Calculated properties

At the HSE06+D3 level, TaW2TcS8 (Cmcm) shows a theoretical energy band gap of 1.03 eV.

At the HSE06 hybrid DFT level, In2TlRbTeSe3 (C2) shows a theoretical energy band gap of 2.51 eV.

At the HSE06 hybrid DFT level, As2S (Cmcm) shows a theoretical energy band gap of 0.70 eV.

At the HSE06 hybrid DFT level, zinc orthophosphate (Zn3(PO4)2) (C2/c) shows a theoretical energy band gap of 5.54 eV.

At the HSE06 hybrid DFT level, SiPF7 (P1) shows a theoretical energy band gap of 7.45 eV.

According to G0W0 with spin-orbit coupling, B4AsP3 (I-42m) has a theoretical energy band gap of 2.05 eV.

According to r²SCAN+rVV10, cesium manganese phosphide (CsMnP) (P4/nmm) has a theoretical energy band gap of 0.89 eV.

According to r²SCANh, Zn2IBr5 (C2) has a theoretical energy band gap of 3.16 eV.

According to HSE06 hybrid DFT, Pr2MoB2O9 (P-1) (remark: 4f levels left out) has a theoretical energy band gap of 5.00 eV.

According to r2SCAN meta-GGA, Ruddlesden-Popper Ba2ZrO4 (I4/mmm) has a theoretical energy band gap of 3.61 eV.

At the HSE06 hybrid DFT level, gadolinium bismuth chromium oxide (GdBiCr2O6) (Pmn2_1) shows a theoretical energy band gap of 3.79 eV.

At the r²SCANh level, In3AsP2 (Imm2) shows a theoretical energy band gap of 1.16 eV.

According to HSE06 hybrid DFT, LiPtO(AsO4) (P-1) has a theoretical energy band gap of 1.83 eV.

According to DD-RSH-CAM with spin-orbit coupling, Cs2Te2S (Cc) has a theoretical energy band gap of 1.86 eV.

According to HSE06 hybrid DFT, Ba2ZrO6Te (Cm) has a theoretical energy band gap of 3.03 eV.

At the HSE06 hybrid DFT level, NaPd2Se3 (P-3m1) shows a theoretical energy band gap of 0.88 eV.

According to HSE06 hybrid DFT, rhombohedral AlBiO3 (R3c) has a theoretical energy band gap of 4.11 eV.

At the r²SCAN+U level, La2Cu2O5 (C2/c) shows a theoretical energy band gap of 1.30 eV.

At the PBE0 level, Mg3Cs4Br4Cl6 (Cmce) shows a theoretical energy band gap of 6.29 eV.

According to HSE06 hybrid DFT, zinc manganese sulfide (Zn2MnS3) (Imm2) has a theoretical energy band gap of 3.43 eV.

According to HSE06 hybrid DFT, Cd5Hg3As4Br4 (Pmm2) has a theoretical energy band gap of 1.91 eV.

According to HSE06 hybrid DFT, barium lanthanum manganese sulfide (BaLa2MnS5) (I4/mcm) has a theoretical energy band gap of 2.26 eV.

According to HSE06 hybrid DFT, silver magnesium fluoride (Ag2MgF8) (P2_1/c) has a theoretical energy band gap of 3.40 eV.

According to HSE06 hybrid DFT, rock-salt sodium fluoride (Fm-3m) has a theoretical energy band gap of 8.64 eV. In the lab, it shows a band gap of 11.5 eV.

According to HSE06 hybrid DFT, Hg2As3P (P2_1) has a theoretical energy band gap of 1.08 eV.

According to HSE06 hybrid DFT, TiCuON (R3m) has a theoretical energy band gap of 2.33 eV.

At the r²SCAN+rVV10 level, copper mercury gallium telluride (CuHg3GaTe5) (C222_1) shows a theoretical energy band gap of 0.00 eV.

At the r2SCAN meta-GGA level, Cd2PI (P4_12_12) shows a theoretical energy band gap of 1.72 eV.

At the r²SCAN+rVV10 level, SnGeTeSe (R3m) shows a theoretical energy band gap of 0.48 eV.

At the r²SCAN+U level, trititanium pentoxide (Ti3O5) (Cmcm) shows a theoretical energy band gap of 0.71 eV. As measured, Ti3O5 (C2/m) has a band gap of 0.14 eV.

According to HSE06 hybrid DFT, CdAg2GeS4 (P-42m) has a theoretical energy band gap of 1.44 eV. As measured, CdAg2GeS4 (Pna21) has a band gap of 2.32 eV (UV/vis/NIR diffuse reflectance).

At the r²SCAN+rVV10 level, InSbS3 (Pnma) shows a theoretical energy band gap of 1.74 eV.